Benchmark for CsNa2Cl3·2H2O (C2/c)

Volume: calculated: r2SCAN 17.43 Å³/atom | expt.: 17.72 Å³/atom (diffraction)